DFT results

formula; symmetry; method; remark; ΔE_f [eV per atom]; lab value
hexagonal LiBi; No. 194; r2SCAN; -; -0.21; -
monoclinic Y2CoIr2Ni; No. 12; HSE06; -; -0.47; -
rhombohedral Mg2ScN; No. 166; r2SCAN+SOC; -; -0.38; -
orthorhombic RuCu3Al8; No. 21; LDA; doubtful: it includes the strain energy of another functional's geometry; -0.25; -
Ni2CoAl3; P3m1; AM05; -; -0.20; -
monoclinic TiNb2TaC4; No. 10; PET-OMat-S (machine-learned potential); -; -0.67; -
orthorhombic Mo3NP; No. 63; PBEsol; -; -0.45; -
tetragonal MgScHf; No. 107; LDA; -; -0.01; -
rhombohedral sodium zinc fluoride; No. 161; PET-MAD-S 1.6 (machine-learned potential); -; -2.78; NaZnF3 (Pnma): formation enthalpy -1341 kJ/mol (powder, 298 K, quantitative DTA of the reaction NaF + ZnF2)
monoclinic Cu2Fe2TeO6; No. 12; HSE06; -; -0.95; -
rhombohedral Ti4AlC2N3; No. 160; RPA@r2SCAN; -; -1.33; -
Rh2I5Br; Cm; LDA; -; -0.70; -
AgYIn2I6; R3; LAK; doubtful: it includes the strain energy of another functional's geometry; -1.13; -
tetragonal Pb4SnSe3Te2; No. 107; PET-OMAD-S (machine-learned potential); -; -0.43; -
tetragonal Pu4LaCo3; No. 140; PBEsol; doubtful; -0.06; -
monoclinic Cu3Ag3Sn2Sb2; No. 6; HSE06; -; 0.07; -
monoclinic Ag7Cu; No. 12; vdW-DF3-opt2; doubtful: it includes the strain energy of another functional's geometry; 0.04; -
W5S8; C2/m; r2SCAN; -; -0.61; -
monoclinic Ag7Zn3; No. 12; PET-OMat-S (machine-learned potential); -; -0.02; -
hexagonal CoNiAs; No. 189; PBEsol; -; -0.23; -
monoclinic MoPtSe2Te2; No. 8; mBEEF; doubtful: it includes the strain energy of another functional's geometry; -0.22; -
Ba2GaAl; R3m; TM; doubtful: it includes the strain energy of another functional's geometry; -0.29; -
C14H8Te2; P21/c; r2SCAN+D3(BJ); -; 0.09; -
TiTaSTe3; P3m1; LDA; doubtful: it includes the strain energy of another functional's geometry; -0.70; -
ZrCoNiZn; F222; MS0; doubtful: it includes the strain energy of another functional's geometry; -0.33; -
tetragonal CrCo2Ni9; No. 123; LDA; -; 0.02; -
monoclinic In4CaBi2; No. 12; LDA; doubtful: it includes the strain energy of another functional's geometry; -0.18; -
orthorhombic Pt2RhCoAl4; No. 65; SevenNet-l3i5 (machine-learned potential); -; -0.93; -
rhombohedral Ge3PbC6; No. 160; rev-vdW-DF2; -; 0.84; -
tetragonal Bi3O4At; No. 123; r2SCAN; -; -1.25; -
rhombohedral MgCd2Sn2Te5; No. 166; PBEsol; -; -0.38; -
Al4Si3GeO14; R-3m; PBEsol; -; -2.63; -